Calculated properties

PtRu$_{7}$ (space group Fmm2, no. 42) (-1% uniaxial strain along [010]) was studied in r2SCAN, where its volume per atom equals 14 Å^3/atom.

cubic Y2O3 (space group Ia-3) was studied in MACE-MPA-0 (machine-learned potential), where its volume per atom equals 15 Å^3/atom. As measured, it has a volume of 14.87 Å³/atom (diffraction).

Within rev-vdW-DF2, Zn$_{2}$PbSrO$_{2}$S$_{2}$ (space group P3m1, no. 156) is found to have a lowest zone-centre optic mode frequency (negative when imaginary) of 44.13 cm-1.

Within GAM, Al$_{6}$Cu$_{2}$IrPt (space group P3m1, no. 156) is found to have a volume per atom of 16 Å^3/atom.

Ga$_{3}$Co$_{2}$Fe (space group P4/mmm, no. 123) (+3% biaxial strain in the (001) plane) was studied in PBEsol (remark: doubtful), where its strain energy equals 17.96 meV atom⁻¹.

Within MS-PBEl, V2CrB6 (space group P6/mmm) is found to have a magnetic moment per atom of 0.1 Bohr magnetons per atom.

Within r2SCAN, MnP-type iridium monosilicide (space group Pnma, no. 62) is found to have an optical reflectivity at a wavelength of 589 nm of 35.84 %, a RI at 589 nm of 3.651, an optical constant k at λ = 589 nm of 1.062, a RI at 193 nm of 2.721 and an optical constant k at λ = 193 nm of 2.117.

AlY$_{3}$La$_{4}$O$_{12}$ (space group P$\bar{1}$, no. 2) (+1.2% biaxial strain in the (100) plane) was studied in evGW@r2SCAN, where its calculated direct gap E$_{g}$,dir equals 7.957 eV.

C$_{3}$H$_{12}$AlN (space group R3m, no. 160) was studied in rVV10 (remark: doubtful), where its effective mass of electrons equals 1.77 m_e.

ZnInI$_{3}$ (space group C2/m, no. 12) was studied in rev-vdW-DF2, where its heat of formation equals -0.8 eV per atom.

Within PET-MAD-S 1.6 (machine-learned potential), ZnZrMg (space group P4/nmm, no. 129) (+4.5% shear strain between [100] and [001]) is found to have a strain energy of 7.022 meV atom⁻¹ and a shear stress σ$_{s}$ of 2.511 GPa.

Within HSE06, ordered Cs$_{0.5}$Rb$_{0.5}$Na$_{2}$As (space group Pmm2, no. 25) is found to have a calculated direct gap E$_{g}$,dir of 0.717 eV.

Within PBEsol, RuW$_{5}$Ta$_{6}$ (space group Immm, no. 71) is found to have a lowest zone-centre optic mode frequency (negative when imaginary) of 116.1 cm-1.

AsOF (space group P2$_{1}$, no. 4) (-1% biaxial strain in the (010) plane) was studied in HSE12, where its calculated energy gap equals 5.4 eV.

IrCo5 (space group P-62m) (+1.2% shear strain between [1-100] and [0001]) was studied in vdW-DF-C09, where its magnetic moment per atom equals 1.3 Bohr magnetons per atom.

Within r2SCAN, Zr4Fe7Ge6 (space group Im-3m) (+4.5% biaxial strain in the (001) plane) is found to have a volume per atom of 16 Å^3/atom.

Ga$_{2}$Li$_{2}$O$_{3}$Te (space group C2, no. 5) was studied in PBEsol, where its Hill-averaged shear modulus G$_{H}$ equals 13.46 GPa, its VRH-averaged elastic modulus E equals 37.27 GPa, its Poisson's ratio (Voigt–Reuss–Hill average) equals 0.385, its longitudinal wave velocity of the polycrystalline aggregate equals 4.243 km s⁻¹ and its transverse elastic wave velocity in the polycrystal equals 1.837 km s⁻¹.

Within r2SCAN, Cu$_{2}$AgCo$_{2}$ (space group I4mm, no. 107) is found to have a magnetic moment per atom of 0.7 Bohr magnetons per atom.

Within r2SCAN, AuCs$_{5}$O$_{2}$Se (space group P4/mmm, no. 123) (on the lattice of Cs5AuO2Te) (remark: doubtful) is found to have a directionally averaged hole effective mass (harmonic mean) of 1.978 m_e.

Within r2SCAN+D3(BJ), V$_{5}$Se$_{2}$S$_{2}$ (space group C2/m, no. 12) (+3.6% biaxial strain in the (001) plane) is found to have a calculated energy gap of 0.0 eV.

MgZnCo4S8 (space group F-43m) (-3% biaxial strain in the (111) plane) was studied in evGW@r2SCAN, where its calculated direct gap E$_{g}$,dir equals 1.697 eV.

CaSeF6 (space group C2/m) was studied in PET-MAD-S 1.6 (machine-learned potential) (remark: without LO-TO splitting), where its highest Γ-point phonon frequency equals 539 cm-1.

Within PBEsol, Si2CN4 (space group Aea2) (+1% uniaxial strain along [010], other dimensions held) is found to have a strain energy of 1.877 meV atom⁻¹ and a uniaxial normal stress (compression negative) of 4.490 GPa.

Within PET-OMAD-S+D3(BJ) (machine-learned potential), TiLi$_{2}$I$_{6}$ (space group P$\bar{3}$1m, no. 162) (remark: without LO-TO splitting) is found to have a highest Γ-point phonon frequency of 306 cm-1.

3R beta-CuCNS (-3% biaxial strain in the (10-10) plane, other dimensions held) was studied in HSE06, where its calculated energy gap equals 3.4 eV. As measured, CuCNS (β, R3m) has an optical gap of 3.6 eV (p-type, absorption edge at 345 nm, diffuse reflectance).

Within MACE-MPA-0 (machine-learned potential), ordered Hf$_{1.5}$Ti$_{1.5}$Ir (space group R32, no. 155) (remark: doubtful: it relaxed to a cell whose proportions differ from the given one's by over 8%) is found to have a volume per atom of 18 Å^3/atom.

Within LDA, Al7Sb5As2 (space group R3m) (at 4.5 GPa) is found to have a calculated direct gap E$_{g}$,dir of 0.655 eV.

Within HSE06+D3(BJ), TiPt$_{3}$TeSe$_{7}$ (space group Cm, no. 8) (remark: doubtful: it includes the strain energy of another functional's geometry) is found to have a heat of formation of -0.6 eV per atom.

PS$_{2}$ (space group C2/m, no. 12) was studied in GLLB-SC, where its calculated energy gap equals 1.5 eV.

Within GAM, AlRh$_{2}$Fe (space group P4/mmm, no. 123) (spins parallel) is found to have an electronic density of states near the Fermi level (within about 0.4 eV) of 0.689 states/eV per atom, a spin polarization near E$_{F}$ of -64.93 % and a maximum local spin moment of 3.339 μB.

C6H4BrNO (space group P21) (at 2 GPa) was studied in HSE06+D3, where its a equals 6.507 Å, its length of lattice vector b equals 3.843 Å, its unit-cell parameter c equals 11.63 Å, its ρ equals 2.207 g cm⁻³, its mean nearest-neighbour distance equals 1.210 Å and its shortest C nearest-neighbour distance equals 1.078 Å. Experiment gives C6H4BrNO (P21) a = 6.436, b = 3.837, c = 12.878 Å (single crystal, 100 K, single-crystal diffraction, on the paper's own axes).

Fe$_{3}$W$_{2}$As (space group P6$_{3}$/mmc, no. 194) was studied in PET-OMat-S (machine-learned potential) (remark: without LO-TO splitting), where its highest Γ-point phonon frequency equals 408 cm-1.